DFT results

Task: estimate the DD-RSH-CAM result for MgCl₆ (P1̄, no. 2).
Answer: theoretical band gap 5.67 eV

Task: estimate the r2SCAN meta-GGA result for Zr₂Fe₃Si (P6₃/mmc, no. 194).
Answer: theoretical band gap 0.00 eV

Task: estimate the r²SCAN+rVV10 result for Ca₅Bi₂Se₂S₆ (P3̄m1, no. 164).
Answer: theoretical band gap 1.49 eV

Q: What does HSE06 hybrid DFT give for delafossite CuGaO₂ (R3̄m, no. 166)?
A: The theoretical band gap is 2.50 eV.
When it is measured, the band gap is 2.55 eV (powder, optical absorption).

Q: What does HSE06 hybrid DFT give for Ca2BiInO6 (R3)?
A: The theoretical band gap is 2.51 eV.

Q: What does HSE06 hybrid DFT give for Cd₂TiO₄ (Fd3̄m, no. 227)?
A: The theoretical band gap is 3.93 eV.

Q: What does HSE06 hybrid DFT give for H-LaBO₃?
A: The theoretical band gap is 6.23 eV.

Q: What does HSE06 hybrid DFT give for Bi₂Sn₃Se₆ (Pnma, no. 62)?
A: The theoretical band gap is 0.55 eV.

Q: What does HSE06 hybrid DFT give for Ge₂AsS₂ (C2/m, no. 12)?
A: The theoretical band gap is 0.00 eV.

Task: estimate the r²SCANh result for NaCu₂TaSe₄ (Ama2, no. 40).
Answer: theoretical band gap 2.41 eV

Q: What does HSE06 hybrid DFT give for SrCa₄(PO₄)₃F (P6₃, no. 173)?
A: The theoretical band gap is 7.48 eV.

Task: estimate the HSE06 hybrid DFT result for Y₂Se₃ (Fddd, no. 70).
Answer: theoretical band gap 2.08 eV